Calculated properties

At the PBEsol level, W5Ge3 (I4/mcm) (-3% biaxial strain in the (001) plane) shows an average volume per atom of 14.6 A^3/atom.
According to rSCAN, CsRbAgP (P21/m) has a calculated minimum direct energy gap of 1.310 eV.
According to HSE06, FeCoRuGe (P3m1) (P3m1 atomic arrangement with 33% mixed pairs) has a calculated VBM–CBM gap of 0.00 eV.
According to r2SCAN, GaAlBAs2P (P1) (P1 atomic arrangement with 56% mixed pairs) has a heat of formation of -0.26 eV atom⁻¹.
According to MACE-MPA-0 (machine-learned potential), Cr5Te6Se2 (C2/m) (remark: without LO-TO splitting) has an ω_max(Γ) of 246 cm-1.
According to r2SCAN, vanadium digermanide (VGe2) (P6222) ((0001) biaxial strain, ε = -1%) has a calculated VBM–CBM gap of 0.00 eV.
According to B3PW91, LaAlTiO5 (C2/c) has a calculated VBM–CBM gap of 5.53 eV.
According to PBEsol+SOC, RbCrS2O8 (P-3) has a magnetic moment per atom of 0.25 μ_B/atom. In experiments on RbCrS2O8 (P-3), the saturation moment per atom is 0.25 μB (powder, 1.8 K, magnetisation against field).
At the HSE06+D3 level, Ti2Sn2S5Se3 (P3m1) shows a calculated VBM–CBM gap of 0.73 eV.
According to PET-OMat-S (machine-learned potential), CaBeZn2S4 (I-42m) has a lowest zone-center optical phonon frequency (negative if imaginary) of 95.00 cm-1.
At the PBEsol level, Cu3Bi (P63/mmc) (constrained to the Cu3Sn lattice) shows a mean density of states in a window of roughly ±0.2 eV centred on EF of 0.266 states/eV per atom.
At the r2SCAN level, Ga3B3As4Sb2 (P3m1) ((0001) biaxial strain, ε = -2.4%) shows a calculated VBM–CBM gap of 0.00 eV.
At the rMS-RPBEl level, Ti3Ir4 (I4/mmm) shows a mean density of states in a window of roughly ±0.2 eV centred on EF of 0.959 states/eV per atom.
According to r2SCAN, Mg3Se2Te (P3m1) has a heat of formation of -1.31 eV atom⁻¹.
According to HSE06, Au2In2SnSb (R3m) has a mean density of states in a window of roughly ±0.2 eV centred on EF of 0.315 states/eV per atom, an arithmetic mean of the Voigt and Reuss shear moduli of 13.81 GPa, a Young's modulus E in the Hill approximation of 38.89 GPa, an elastic constant C11 of 96.28 GPa, an elastic constant C12 of 61.34 GPa and an elastic constant C13 of 55.38 GPa.
According to HSE06, BaSi7P10 (P1) ((001) biaxial strain, ε = -1.6%) has an a of 6.095 Å, a lattice constant b of 7.995 Å, a lattice constant c of 8.233 Å, a volumetric mass density of 2.975 g/cm^3, a mean distance to the closest neighbouring atom of 2.283 Å and a shortest bond length from P to its first coordination sphere of 2.181 Å. When BaSi7P10 (P1) is measured, a = 6.154, b = 8.042, c = 8.14 Å (single crystal, single-crystal X-ray diffraction, on the paper's own axes).
At the r2SCAN+D3(BJ) level, 1T-hafnium disulfide (P-3m1) (-1% uniaxial strain parallel to [0001]) shows a direction-averaged hole mass mh (harmonic mean) of 0.763 m0, a strain energy of 0.359 meV per atom and a uniaxial stress (tension positive) of -0.405 GPa.
According to LDA, Sc4Rh8Zn2CdGa (I4/mmm) has a mean density of states in a window of roughly ±0.4 eV centred on EF of 0.436 states/eV per atom.
At the HSE06 level, ZrNiAuSi2 (I-4m2) shows an elastic constant C33 of 279.6 GPa, an elastic constant C44 of 74.55 GPa, a Poisson's ratio from the Hill-averaged bulk and shear moduli of 0.328, a longitudinal acoustic velocity (polycrystalline average) of 5.412 km s⁻¹, a polycrystalline transverse sound velocity of 2.737 km s⁻¹ and a Debye temperature ΘD from the average sound velocity of 368.8 K.
At the HSE06 level, SrPb2SnTe4 (P4/mmm) (applied [110]–[001] shear of +1.5%) shows a calculated VBM–CBM gap of 1.08 eV.
At the MS1 level, Rb2LaLuTe4 (P2/m) shows a direction-averaged hole mass mh (harmonic mean) of 0.434 m0.
At the SevenNet-0 (machine-learned potential) level, Li6PS5Cl (F-43m) shows an average volume per atom of 20.9 A^3/atom.
At the SevenNet-l3i5 (machine-learned potential) level, IrBi2 (C2/m) shows a B0 of 41 GPa.
At the PBEsol level, Ba2SrRuSe6 (R-3) shows a magnetic moment per atom of 0.21 μ_B/atom.